Simulation summary

Sc4RuCo2Zn [R-3m, no. 166]
functional: MACE-MPA-0 (machine-learned potential)
cell volume per atom: 16.4 A^3/atom

C4H9Cl2F3O3PSSb [P21/c, no. 14]
functional: rVV10
cell volume per atom: 13.3 A^3/atom
observed: volume 13.84 Å³/atom (193 K, diffraction)

SiO2 (silicon dioxide) [I41/amd, no. 141], -0.5% [100] uniaxial strain
functional: MACE-MPA-0 (machine-learned potential)
cell volume per atom: 20.4 A^3/atom
observed: unstrained SiO2 (P3221): volume 12.56 Å³/atom (298 K, diffraction)

TaAu5 [P4/mmm, no. 123], +0.75% [100] uniaxial strain
functional: EAM (force field)
cell volume per atom: 17.4 A^3/atom

Ni2In [Fd-3m, no. 227]
functional: WC
cell volume per atom: 13.5 A^3/atom
observed: Ni2In (P63/mmc): volume 12.97 Å³/atom (diffraction)

Au8Zn2Cd [C2/m, no. 12]
functional: DFT (PBEsol)
cell volume per atom: 16.6 A^3/atom

CoPd2Ni2 [I4mm]
functional: DFT (PBEsol)
cell volume per atom: 12.2 A^3/atom

PdAu2Sn4 [R-3m, no. 166]
functional: DFT (PBEsol)
cell volume per atom: 22.6 A^3/atom

Ca3V2O8 (tricalcium divanadate) [C2/m, no. 12], -1.5% [010] uniaxial strain
functional: r2SCAN meta-GGA
cell volume per atom: 12.9 A^3/atom

karelianite (vanadium trioxide), ε_biax = +0.5% in the (11-20) plane
functional: r2SCAN meta-GGA
cell volume per atom: 10.1 A^3/atom
observed: unstrained V2O3 (R-3c): volume 9.91 Å³/atom (diffraction)

Ba2CoAgN [P4/mmm, no. 123]
functional: HSE06 hybrid DFT
cell volume per atom: 23.7 A^3/atom

NaCuIn2Se4 [C2, no. 5]
functional: r2SCAN meta-GGA
cell volume per atom: 27.3 A^3/atom